1. Mn3CuPo4 in I-42m: r2SCAN energy of formation -0.16 eV per atom
2. TiPdAuIn in F-43m: r2SCAN energy of formation -0.48 eV per atom
3. RhOF in Pnma: HSE06 calculated least direct gap 2.93 eV
4. FeGeAs in Pmn21: r2SCAN energy of formation 0.05 eV per atom
5. Al2TiS4 in P3m1: r2SCAN+rVV10 largest atomic moment 0.92 μB, magnetisation 0.00 T, size of the spin polarisation at Fermi level 0.00 %
6. MnCoP2 in Pmn21, double counting: fixed, bands: r2scan, kelvin: 600: r2SCAN+DMFT at 600 K with a fixed double counting magnetic ions' share of the states at the poorer edge of the gap by DMFT, taken as 0 if there is no gap or a wide band sets it 0.00 %
7. rock-salt RbF: r2SCAN energy of formation -2.87 eV per atom [experiment: formation enthalpy = -558 kJ/mol (298 K, thermochemical tables)]
8. InAlNbSe5 in C2: r2SCAN+rVV10 volume 26.1 Å³ per atom